## TaMn6Al3As3 (P-6m2)
PBEsol results
density ρ: 7.725 g/cc
mean nearest-neighbour distance: 2.508 angstrom
cell parameter a: 4.959 angstrom
lattice parameter c: 8.240 angstrom
⟨d⟩ from the Ta site to its 20 NNs: 3.039 angstrom

## rhombohedral scandium aluminum gallium nitride ScAlGa2N4 (No. 160), -0.8% biaxial strain in the (0001) plane
PET-MAD-S 1.6 (machine-learned potential) results
strain energy per atom: 2.266 meV atom⁻¹
mean in-plane stress (negative in compression): -4.811 GPa

## monoclinic Co4SiGe3 (No. 8)
PBEsol results
enthalpy of formation: -0.36 eV atom⁻¹

## trigonal MgCd3Se2Te2 (No. 156)
GLLB-SC results
electron effective mass: 0.15 m0

## InGa3Te4 (P3m1), -1% uniaxial strain along [1-100]
PBE+D3(BJ) results
strain energy per atom: 0.619 meV atom⁻¹
tension-positive uniaxial stress: -0.600 GPa

## MgCdSnGeO6 (R3)
r2SCAN results
reciprocal of the direction-averaged inverse hole effective mass: 1.956 m0

## orthorhombic InAlAsSb (No. 25), -0.75% biaxial strain in the (100) plane
HSE06 results
calculated min. direct gap: 0.818 eV

## hexagonal close-packed aluminium
PET-MAD-S 1.6 (machine-learned potential) results
C44: 17.25 GPa
Poisson's ratio νH in the Hill approximation: 0.343
speed of sound (longitudinal, polycrystalline): 6.715 km/s
polycrystalline transverse sound velocity: 3.281 km/s
Debye temperature derived from elastic moduli: 435.4 K
expt.: Al (Fm-3m): Poisson's ratio = 0.33 (>99.5% pure), longitudinal speed of sound = 6.42 km/s (approximate), transverse speed of sound = 3.12 km/s (by resonant ultrasound spectroscopy, on an annealed polycrystal), Debye temperature = 428 K (compiled low-temperature limit)

## orthorhombic Tl4Ga4Se6TeS (No. 38)
PET-MAD-S 1.6 (machine-learned potential) results
mean atomic volume: 27.0 Å^3/atom

## tetragonal intermetallic Nb2Ru3Co3 (No. 115), -0.5% uniaxial strain along [100]
PET-OMat-S (machine-learned potential) results
mean atomic volume: 13.5 Å^3/atom

## InGaN2 (P3m1), +3.6% shear strain between [0001] and [1-100]
r2SCAN results
remark: without LO-TO splitting
ω_max(Γ): 661 cm^-1

## monoclinic Si3Sn (No. 8)
PBEsol results
density ρ: 4.323 g/cc
mean nearest-neighbour distance: 2.464 angstrom
cell parameter a: 7.807 angstrom
unit-cell edge length b: 5.190 angstrom
lattice parameter c: 3.880 angstrom
β angle of the conventional unit cell: 97.42 degrees

## FeIr2NbO8 (Imm2)
PBEsol results
DOS near EF (about ±0.4 eV): 0.444 states/eV per atom
spin polarization near the Fermi level: -19.97 %
maximum spin magnetic moment on a single atom: 0.893 μB

## rhombohedral magnesium chromium selenide MgCr4Se8 (No. 160)
MACE-MPA-0 (machine-learned potential) results
remark: doubtful; without LO-TO splitting
ω_max(Γ): 237 cm^-1

## tetragonal hafnium zirconate (No. 115)
GW (G₀W₀@LDA) results
calculated energy band gap: 6.05 eV

## TaSi5Ge6 (P-4m2), at 6 GPa
vdW-DF results
mean atomic volume: 22.2 Å^3/atom